Calculated properties

Calculations on carbon dioxide (CO2) (No. 60) (-1.5% biaxial strain parallel to (100)) with rVV10 yield a calculated band gap of 6.27 eV. With r2SCAN, we obtain for Ba2ZrSnO6 (P4/mmm) a calculated band gap of 3.08 eV. In the lab, BaZr0.5Sn0.5O3 (alloy, Pm-3m) shows a band gap of 4.2 eV (UV-vis diffuse reflectance at room temperature). With PBEsol+SOC, we obtain for lutetium dodecaboride (LuB12) (No. 225) a calculated band gap of 0.00 eV. When it is measured, the band gap is 0 eV (a metal, no gap). Calculations on Ti4CuNi (P4/mmm) (at 8 GPa) with mBEEF yield a calculated band gap of 0.00 eV. With MGGAC, we obtain for selenium monosulfide (SeS) (No. 1) (pressurized to 3 GPa) a calculated band gap of 1.86 eV. Calculations on Sn3Si4C5 (No. 156) (cell parameters taken from Ge3Si4C5) with r2SCAN yield a calculated band gap of 0.00 eV. With HSE06, we obtain for HgCd5Se3Te3 (No. 156) a calculated band gap of 0.67 eV. With BLYP, we obtain for BiGa2Sr2 (No. 65) (cell parameters taken from Sr2Sn2Bi) a calculated band gap of 0.00 eV. Calculations on SrRhIrGe2 (I-4m2) (+1% biaxial strain in the (110) plane) with HSE06 yield a calculated band gap of 0.00 eV. Calculations on ordered Hf0.75Zr0.25PdGe (No. 6) (-1% biaxial strain parallel to (001)) with PBEsol yield a calculated band gap of 0.00 eV. Calculations on C6Cl2N2S4 (No. 14) (+1.2% biaxial strain parallel to (001)) with DD-PBE0 yield a calculated band gap of 2.08 eV. Calculations on FeGe2F6 (No. 2) (-1% biaxial strain parallel to (001)) with optPBE-vdW yield a calculated band gap of 0.29 eV. With DD-r²SCANH, we obtain for C10H10O4S2 (No. 2) a calculated band gap of 5.37 eV. With r²SCAN0, we obtain for GaTlLi2Se4 (No. 121) a calculated band gap of 2.40 eV. Calculations on PdK2S2 (No. 55) with OFR2 yield a calculated band gap of 1.11 eV. With LDA, we obtain for P (Pa-3) a calculated band gap of 1.59 eV. Measurements on P (black phosphorus) find a band gap of 0.3 eV (multilayer). With HSE06, we obtain for HgZn2SSe2 (No. 36) a calculated band gap of 1.78 eV. With r²SCANh, we obtain for In3GaAl2As6 (Cm) (+1.2% biaxial strain in the (001) plane) a calculated band gap of 1.19 eV. Calculations on CdAu2SiSe4 (No. 121) with HSE06 yield a calculated band gap of 0.46 eV. With PBEsol, we obtain for Ga8C4S2TeSe (Imm2) (on the lattice of Sc8C4S2TeSe) a calculated band gap of 0.00 eV. With PBEsol+DMFT, we obtain for Ti2CrSiC4 (No. 156) (cell parameters taken from WTi2SiC4) a calculated band gap of 0.00 eV. Calculations on Ni6PdIr2Fe3 (No. 25) (+2.4% biaxial strain in (001), no Poisson relaxation) with HSE06 yield a calculated band gap of 0.00 eV. Calculations on niobium monoselenide (NbSe) (No. 194) (cell parameters taken from NbS) with HSE06 yield a calculated band gap of 0.00 eV. Calculations on Mg4Pd3Cu (Fmmm) with HSE12s yield a calculated band gap of 0.00 eV.